Calculated properties

With DFT-PBEsol, we obtain for WHfMoO6 (space group P312) a frequency of the lowest Γ-point optical mode (negative values denote imaginary frequencies) of 114.0 cm⁻¹. Measurements on unstrained KSrCO3F (P-6m2) find an optical gap of 6.36 eV (single crystal, UV transmission cut-off wavelength). With AM05, we obtain for KSrCO3F (space group P-6m2, hexagonal) (under biaxial strain of -3% in the (0001) plane) a computed E_g of 4.4 eV.